Calculated properties

## ordered In<sub>0.25</sub>Al<sub>0.75</sub>N [Amm2], Va<sub>Al</sub> (q = 0) (site 2 of 2), 32-atom cell
r²SCAN+D3(BJ)-ATM results
calculated widest gap in the density of states around E<sub>F</sub>: 0.834 eV
calculated energy gap between occupied and unoccupied states: 0.161 eV

## K<sub>2</sub>HgSeTe [P2<sub>1</sub>/m], Sb<sub>Se</sub>, 1 in 6
DFT (PBEsol) results
calculated widest gap in the density of states around E<sub>F</sub>: 0.373 eV
calculated energy gap between occupied and unoccupied states: 0.373 eV

## Cu2ZnSiS4 [Pmn21], Ti substituting for Si, 1 in 4
HSE06 hybrid DFT results
calculated widest gap in the density of states around E<sub>F</sub>: 2.223 eV
calculated energy gap between occupied and unoccupied states: 2.223 eV
experiment: undoped Cu2ZnSiS4 (wurtz-stannite, Pmn21): band gap = 2.97 eV (300 K, indirect)

## BiSbTe<sub>2</sub>Se, Te<sub>Se</sub> (q = 0) (next to 3 Sb) in a sheet, 20-atom cell
PBE0@PBE results
calculated widest gap in the density of states around E<sub>F</sub>: 1.682 eV
calculated energy gap between occupied and unoccupied states: 1.682 eV

## monazite-type CaSO<sub>4</sub> [P2<sub>1</sub>/c], O<sub>i</sub> (q = 0), 24-atom cell
HSE06 hybrid DFT results
calculated widest gap in the density of states around E<sub>F</sub>: 7.366 eV
calculated energy gap between occupied and unoccupied states: 7.366 eV

## Al<sub>3</sub>N<sub>2</sub>P [Cm], Va<sub>Al</sub> (q = 0) (site 2 of 6), 36-atom cell
HSE06 hybrid DFT results
calculated widest gap in the density of states around E<sub>F</sub>: 0.941 eV
calculated energy gap between occupied and unoccupied states: 0.000 eV

## InAl2BN4 [P-42m], neutral Al-on-In antisite, 32-atom cell
DSH results
calculated widest gap in the density of states around E<sub>F</sub>: 4.043 eV
calculated energy gap between occupied and unoccupied states: 4.043 eV

## Ba<sub>3</sub>MgTaNbO<sub>9</sub> [P3m1], Ba<sub>i</sub> (q = 0), 30-atom cell
DD-PBE0 results
calculated widest gap in the density of states around E<sub>F</sub>: 2.261 eV
calculated energy gap between occupied and unoccupied states: 1.329 eV

## MgZnSn2As4 [I-4], Ga substituting for Sn (site 1 of 2), 1 in 10
HSE06 hybrid DFT results
remark: doubtful: the k-mesh, or the interpolation on it, may be too coarse
calculated widest gap in the density of states around E<sub>F</sub>: 0.983 eV

## ordered Cs<sub>0.75</sub>Rb<sub>0.25</sub>Br [Im-3m], Se<sub>Br</sub>, 1 in 16
r2SCAN meta-GGA results
calculated widest gap in the density of states around E<sub>F</sub>: 3.745 eV
calculated energy gap between occupied and unoccupied states: 0.000 eV

## Zn<sub>3</sub>Ta<sub>2</sub>O<sub>8</sub> [C2/c], Bi<sub>Zn</sub> (site 1 of 2), 1 in 6
HSE06 hybrid DFT results
calculated widest gap in the density of states around E<sub>F</sub>: 3.122 eV
calculated energy gap between occupied and unoccupied states: 1.115 eV
total magnetization of the cell: 1 μB
largest local magnetic moment (spin contribution): 0.179 μB
experiment: undoped Zn3Ta2O8 (C2/c): band gap = 4.5 eV (powder, UV-Vis diffuse reflectance)

## TeO3 [R-3c], Ir substituting for Te, 1 in 8
HSE06 hybrid DFT results
calculated widest gap in the density of states around E<sub>F</sub>: 1.799 eV
calculated energy gap between occupied and unoccupied states: 1.799 eV
total magnetization of the cell: 3 μB
largest local magnetic moment (spin contribution): 1.516 μB
experiment: undoped TeO3 (VF3-type rhombohedral (phase I, beta-TeO3), R-3c): band gap = 3.25 eV (powder)

## MgBi2O6 [P42/mnm], In substituting for Mg, 25% In
HSE06 hybrid DFT results
calculated widest gap in the density of states around E<sub>F</sub>: 0.511 eV
calculated energy gap between occupied and unoccupied states: 0.000 eV
experiment: undoped MgBi2O6 (P42/mnm): optical gap = 1.61 eV (diffuse reflectance)

## MoSSe [Pmma], Va<sub>Se</sub> (q = 0), 24-atom cell
DD-PBE0 results
calculated widest gap in the density of states around E<sub>F</sub>: 0.466 eV
calculated energy gap between occupied and unoccupied states: 0.466 eV
experiment: MoSSe (Janus 1H monolayer, P3m1): optical gap = 1.75 eV (monolayer, 77 K, photoluminescence)

## rhombohedral BaTiO<sub>3</sub>, Cd<sub>Ti</sub>, 1 in 7
DD-r²SCANH results
remark: doubtful: the moment doesn't fit the electron count, so bands are partly filled on this k-mesh
calculated widest gap in the density of states around E<sub>F</sub>: 3.718 eV
calculated energy gap between occupied and unoccupied states: 0.000 eV
total magnetization of the cell: 1.25 μB
largest local magnetic moment (spin contribution): 0.127 μB
experiment: undoped BaTiO3 (P4mm): band gap = 3.2 eV

## SnGeSi10 [Pmm2]
HISS results
calculated widest gap in the density of states around E<sub>F</sub>: 1.037 eV
calculated energy gap between occupied and unoccupied states: 1.037 eV